First-principles data

formula, symmetry, lab value, method, remark, result
Mg₃Pb₃Se₅Te, P3m1, -, PET-OMat-S+D3(BJ) (machine-learned potential), without LO-TO splitting, ω_max(Γ) 289 cm⁻¹
In4AlN5, Cm, -, GFN1-xTB (tight binding), -, volume 16.2 Å³/atom
intermetallic NbCu₇, Fm3̄m, -, HISS, doubtful, isotropic shear modulus μ (Hill approximation) 43.07 GPa; aggregate Young's modulus Y (VRH) 115.6 GPa; C11 151.0 GPa; C12 107.1 GPa; C44 67.55 GPa; Poisson's ratio (Voigt–Reuss–Hill average) 0.342
SrAl2O4, P21, optical gap = 6.5 eV (onset of fundamental absorption in VUV spectra), TPSS, -, "calculated direct gap E_g,dir 4.522 eV"